Computed values

compound & symmetry & case & expt. & method & remark & result \\
\hline
CuInSe$_2$ & P$\bar{4}$m2, tetragonal & neutral He at an interstitial site, 32-atom cell & undoped CuInSe2 (chalcopyrite, I-42d): band gap = 1.02 eV & HSE06 hybrid DFT & - & calculated width of the largest electronic gap close to E$_F$ 0.759 eV; calculated E$_{gap}$ (HOMO-LUMO) 0.759 eV \\
GaAl$_2$As$_3$ & Imm2, orthorhombic & neutral As vacancy (next to 3 Al and 1 Ga), 30-atom cell & - & GGA-PBEsol & - & calculated width of the largest electronic gap close to E$_F$ 0.440 eV; calculated E$_{gap}$ (HOMO-LUMO) 0.000 eV \\
diamond (C) & - & neutral F at an interstitial site, 54-atom cell & undoped C (diamond, Fd-3m): band gap = 5.47 eV (300 K) & GGA-PBE & - & calculated width of the largest electronic gap close to E$_F$ 3.137 eV; calculated E$_{gap}$ (HOMO-LUMO) 0.000 eV \\
GaAl4P2Sb3 & Cm & As substituting for P (site 1 of 2), 1 in 6 & - & GGA-PBEsol & - & calculated width of the largest electronic gap close to E$_F$ 0.239 eV; calculated E$_{gap}$ (HOMO-LUMO) 0.239 eV \\
NaYS$_2$ & R$\bar{3}$m, rhombohedral & - & NaYS2 (R-3m): band gap = 4.01 eV (doped, band edge in photoluminescence excitation) & r2SCAN meta-GGA & - & calculated width of the largest electronic gap close to E$_F$ 2.712 eV; calculated E$_{gap}$ (HOMO-LUMO) 2.712 eV \\
Mg3ZnS4 & Cmmm & neutral S vacancy (next to 4 Mg and 2 Zn), 32-atom cell & - & HSE06@PBE & - & calculated width of the largest electronic gap close to E$_F$ 1.844 eV; calculated E$_{gap}$ (HOMO-LUMO) 1.844 eV \\
GaAl4P5 & I-4 & neutral P vacancy (next to 4 Al), 30-atom cell & - & PBE0 & doubtful: the moment doesn't fit the electron count, so bands are partly filled on this k-mesh & calculated width of the largest electronic gap close to E$_F$ 1.234 eV; calculated E$_{gap}$ (HOMO-LUMO) 0.000 eV; net μ$_{spin}$ per cell 0.750 Bohr magnetons; largest single-site spin moment (m$_{max}$) 0.032 Bohr magnetons \\
GaAlB2N4 & Cm & In substituting for Ga, 1 in 4 & - & AM05 & - & calculated width of the largest electronic gap close to E$_F$ 3.255 eV; calculated E$_{gap}$ (HOMO-LUMO) 3.255 eV \\
Sb$_2$STe$_2$ & R3m, rhombohedral & Cl on the S site, 1 in 7 & - & PBE+D3(BJ) & - & calculated width of the largest electronic gap close to E$_F$ 0.296 eV; calculated E$_{gap}$ (HOMO-LUMO) 0.000 eV \\
MgCdZnO$_3$ & P1, triclinic & - & - & HSEsol & - & calculated width of the largest electronic gap close to E$_F$ 2.239 eV; calculated E$_{gap}$ (HOMO-LUMO) 2.239 eV \\
AlGaN$_2$ & P3m1, trigonal & Si on the Al site (site 3 of 3), 1 in 12 & - & rVV10 & - & calculated width of the largest electronic gap close to E$_F$ 2.461 eV; calculated E$_{gap}$ (HOMO-LUMO) 0.000 eV \\
sinoite (Si$_2$N$_2$O) & - & - & - & GGA-PBEsol & - & calculated width of the largest electronic gap close to E$_F$ 4.954 eV; calculated E$_{gap}$ (HOMO-LUMO) 4.954 eV \\